Simulation summary

Within LAK, rock-salt MgSe in Fm-3m is found to have an average volume per atom of 20.8 Å3/atom.
Within r2SCAN+SOC, Ga2La in P6/mmm, no. 191 is found to have an average volume per atom of 23.9 Å3/atom. Experiment gives it a volume of 23.79 Å³/atom (diffraction).
zinc-blende aluminum phosphide in F-43m, no. 216 (+2.4% biaxial strain in the (001) plane) was studied in r2SCAN, where its average volume per atom equals 21.0 Å3/atom.
Within PBEsol, ordered Sc0.5Al0.5N in R-3m, no. 166 is found to have an average volume per atom of 9.7 Å3/atom.
Within PET-OMAD-S+D3(BJ) (machine-learned potential), GaAlSb2 in P-4m2 (at 4 GPa) is found to have an average volume per atom of 26.1 Å3/atom.
Within PBEsol, cubic cadmium telluride is found to have an average volume per atom of 34.2 Å3/atom. As measured, it has a volume of 34.01 Å³/atom (diffraction).
Within PBE, CTaW in P3m1, no. 156 is found to have an average volume per atom of 13.3 Å3/atom.
Within LDA, In2Na in P63/mmc, no. 194 is found to have an average volume per atom of 24.6 Å3/atom.
O3-NaO2Sc in R-3m, no. 166 (at 4 GPa) was studied in PBEsol, where its average volume per atom equals 11.1 Å3/atom. Experiment gives NaO2Sc (R-3m) at ambient pressure a volume of 11.77 Å³/atom (diffraction).
zinc-blende beryllium selenide in F-43m, no. 216 (-1.5% biaxial strain in the (001) plane) was studied in PET-MAD-S 1.6 (machine-learned potential), where its average volume per atom equals 16.9 Å3/atom.
Within PW91, CHfMoN in P3m1, no. 156 is found to have an average volume per atom of 11.3 Å3/atom.
rock-salt indium nitride in Fm-3m, no. 225 was studied in PBEsol+D3, where its average volume per atom equals 12.3 Å3/atom. When InN (P63mc) is measured, the volume is 15.39 Å³/atom (diffraction).
Within PBEsol, CdTi in P4/nmm, no. 129 is found to have an average volume per atom of 18.2 Å3/atom. Measurements on it find a volume of 18.88 Å³/atom (diffraction).
Within PBEsol, ordered In0.5Al0.5P in P3m1, no. 156 is found to have an average volume per atom of 22.8 Å3/atom.
Heusler TiCu2In in Fm-3m was studied in PBEsol, where its average volume per atom equals 14.6 Å3/atom. When it is measured, the volume is 15.05 Å³/atom (diffraction).
Within PBEsol, cubic rhenium trioxide (+2.4% biaxial strain in the (001) plane) is found to have an average volume per atom of 13.7 Å3/atom. In the lab, unstrained ReO3 (Pm-3m) shows a volume of 13.02 Å³/atom (diffraction).
Nb3Ru4Sb4Ta in P-43m, no. 215 was studied in PBEsol, where its average volume per atom equals 19.1 Å3/atom.
Within LDA, ordered Mg0.5Zn0.5O in R-3m, no. 166 (-0.8% uniaxial strain along [1-100]) is found to have an average volume per atom of 9.2 Å3/atom.
Within PET-OMAD-S (machine-learned potential), GaIn2P3 in I-4m2, no. 119 is found to have an average volume per atom of 23.6 Å3/atom.
Ni2Si2Zr in I4/mmm, no. 139 was studied in PBEsol, where its average volume per atom equals 13.4 Å3/atom. When it is measured, the volume is 13.61 Å³/atom (diffraction).
CHfNW in P3m1, no. 156 was studied in r2SCAN, where its average volume per atom equals 11.2 Å3/atom.
Within PBE, W2IrCu in Pmm2 is found to have an average volume per atom of 14.6 Å3/atom.
Ge2Si in I41/amd was studied in optB86b-vdW, where its average volume per atom equals 22.5 Å3/atom.
Within SevenNet-0 (machine-learned potential), NaCl-type strontium sulfide is found to have an average volume per atom of 27.9 Å3/atom. Experiment gives it a volume of 27.27 Å³/atom (diffraction).